Calculated properties

Crystal  Space group  Case  Method  Remark  Result  measured
CrB-type HfAl  No. 63  -  GGA-PBE  -  density of states N(E) averaged over approximately EF ± 0.2 eV 0.561 states/eV per atom; average band velocity magnitude at EF 4.734 10⁵ m/s  -
WMoO4  No. 187  -  r²SCAN+rVV10  -  elastic stiffness constant C13 14.39 GPa; elastic stiffness constant C33 65.73 GPa; elastic stiffness constant C44 15.10 GPa; ν_VRH 0.263  -
Ni3SeO6  No. 146  -  GGA-PBEsol  not the ground state  lowest zone-center optical phonon frequency (negative if imaginary) 153.4 cm⁻¹  -
Ru8CuAl7  No. 139  -  GGA-PBEsol  -  formation energy per atom -0.49 eV per atom  -
Pb2ZrTiO6  Pmm2  -  SevenNet-l3i5 (machine-learned potential)  without LO-TO splitting  highest phonon wavenumber at q = 0 (without LO–TO splitting) 716 cm⁻¹  -
rock-salt PbS  -  uniaxially strained by +1.2% along [111]  SCAN  -  ΔE vs. the undeformed cell 0.583 meV per atom; axial stress under uniaxial loading (tensile positive) 0.679 GPa  -
B1 BaSe  -  -  r²SCAN  -  theoretical density 4.835 g/cm3; average nearest-neighbour interatomic distance 3.337 Å; a-axis lattice constant 6.673 Å; average distance from the Se site to its 6 nearest neighbors 3.337 Å  density = 5.02 g/cm³ (cubic, 298 K), a = 6.59 Å (powder, X-ray diffraction)
Ir3AgCu4Al8  No. 8  -  PET-OMAD-S (machine-learned potential)  -  volume per atom 14.7 Å³ per atom  -
SrPbTi2O6  No. 123  (001) biaxial strain, ε = +2%  DFT-LDA  doubtful  hole effective mass (harmonic mean over directions) 1.695 m_0  -
Ge5HfN8  No. 216  -  HSE06@PBE  -  calculated lowest direct bandgap 2.535 eV  -
W2S3Se  No. 156  -  vdW-DF-cx  -  density of states N(E) averaged over approximately EF ± 0.2 eV 0.320 states/eV per atom  -
HfZrSi2O8  I-4m2  +6.75% shear strain between [110] and [001]  GGA-PBE  doubtful  hole effective mass (harmonic mean over directions) 2.367 m_0  -